First-principles data

According to hybrid DFT (HSE06), CuGa3P2Se2 (space group P-4m2) has a lattice parameter along the a axis of 3.894 Å, a c lattice constant of 11.21 Å, a density of 4.812 g/cm³ and an average nearest-neighbor distance ⟨d_NN⟩ of 2.388 Å.
According to hybrid DFT (HSE06), Ca2ZnAl (space group Cmcm) (remark: without LO-TO splitting) has a highest phonon wavenumber at q = 0 (without LO–TO splitting) of 296 cm^-1.
According to DFT (PBEsol), Ge5C3 (space group Cm) (+2% biaxial strain in the (001) plane, other dimensions held) (remark: without LO-TO splitting) has a highest phonon wavenumber at q = 0 (without LO–TO splitting) of 914 cm^-1.
At the DFT (r2SCAN) level, AgCu2Al (space group Pmm2) shows a density of 7.966 g/cm³, an average nearest-neighbor distance ⟨d_NN⟩ of 2.551 Å, a lattice parameter along the a axis of 2.970 Å, a lattice parameter b of 3.075 Å, a c lattice constant of 5.978 Å and a mean distance between the silver site and the 12 closest atoms of 2.804 Å.
At the PBEsol+U level, Sm2Rh6BC (space group Fm-3m) shows a mean atomic volume of 14.6 Å^3/atom.
According to hybrid DFT (HSE06), W2InGaO8 (space group Imm2) has a mean atomic volume of 11.3 Å^3/atom.
According to PET-MAD-S 1.6 (machine-learned potential), Sn7Se5Te2 (space group R-3m) has an E_form of -0.37 eV atom⁻¹.
According to DFT (r2SCAN), Bi2TaNbO8 (space group P2) has an average ε_∞ of 6.013 and a direction-averaged n(0) of 2.452.
According to DFT (r2SCAN), RbAuS (space group P-6m2) has a density of 6.493 g/cm³, an average nearest-neighbor distance ⟨d_NN⟩ of 2.835 Å, a lattice parameter along the a axis of 4.312 Å, a c lattice constant of 4.995 Å and a mean distance between the gold site and the 3 closest atoms of 2.489 Å.
According to HSE06+D3(BJ), stibnite antimony trisulfide has a calculated electronic band gap of 1.83 eV. In experiments on it, the band gap is 1.62 eV.
At the rVV10 level, Nb2S (space group P4/nmm) shows a mean atomic volume of 18.0 Å^3/atom.
At the vdW-DF-cx level, Zr2CO (space group P4mm) (on the lattice of Zr2CN) shows a DOS within ~0.4 eV of E_F of 0.320 states/eV per atom.
At the MGGAC level, 15R-SiC (space group R3m) (-0.8% uniaxial strain along [11-20]) shows a calculated electronic band gap of 2.64 eV. Experiment gives unstrained SiC (15R, R3m) a band gap of 3.0 eV (indirect).
According to B3LYP, wurtzite gallium phosphide (space group P63mc) has a calculated electronic band gap of 2.62 eV. In experiments on GaP (P63mc), the band gap is 2.19 eV (nanostructure, film, 10 K, photoluminescence excitation).
According to optB88-vdW, Ti2ZrMoN4 (space group P-6m2) (remark: doubtful: it includes the strain energy of another functional's geometry) has an E_form of -1.37 eV atom⁻¹.
According to AM05, Mg3Al3Sb3SO2 (space group Cm) (remark: doubtful: it includes the strain energy of another functional's geometry) has an E_form of -0.91 eV atom⁻¹.
At the vdW-DF2 level, palmierite-type Ba3Nb2O8 (space group R-3m) shows a mean atomic volume of 18.6 Å^3/atom. Experiment gives it a volume of 17.29 Å³/atom (diffraction).
At the HSE06+D3(BJ) level, HfTiNb2Se8 (space group C2/m) shows a DOS within ~0.4 eV of E_F of 0.348 states/eV per atom, an ω_max(Γ) of the simulation cell of 320.8 cm^-1 and an enthalpy of mixing ΔH_mix from the P2/m end members HfNbSe4 and TiNbSe4 of 5.727 meV/atom.
At the DFT (r2SCAN) level, Cs2LiAlCl6 (space group P-3m1) shows a directionally averaged hole effective mass (harmonic mean) of 2.214 mₑ.
At the PBEsol+D3(BJ) level, AuSi2P3 (space group Imm2) shows a mean atomic volume of 18.4 Å^3/atom.
According to DFT (r2SCAN), Mg2ZnCo2O5 (space group Imm2) has a net magnetization of 0.60 μB/atom.
According to DD-r2SCANH, zinc blende beryllium telluride has a calculated minimum direct band gap of 4.766 eV. As measured, BeTe (F-43m) has a smallest direct gap of 4.2 eV.
According to hybrid DFT (HSE06), Y2AgP2O (space group C2/m) has a calculated electronic band gap of 0.34 eV.
At the MACE-MPA-0 (machine-learned potential) level, Hg3Ga3SbAs2Te3 (space group Cm) shows a Voigt–Reuss–Hill shear modulus of 17.09 GPa, a Hill Young's modulus E_H of 44.99 GPa, an ω_max(Γ) of the simulation cell of 204.4 cm^-1, an enthalpy of mixing ΔH_mix from the R3m end members HgGaSbTe and HgGaAsTe of 0.800 meV/atom, an isotropic Poisson ratio (VRH) of 0.316 and a longitudinal sound speed in the polycrystalline material of 3.118 km/s.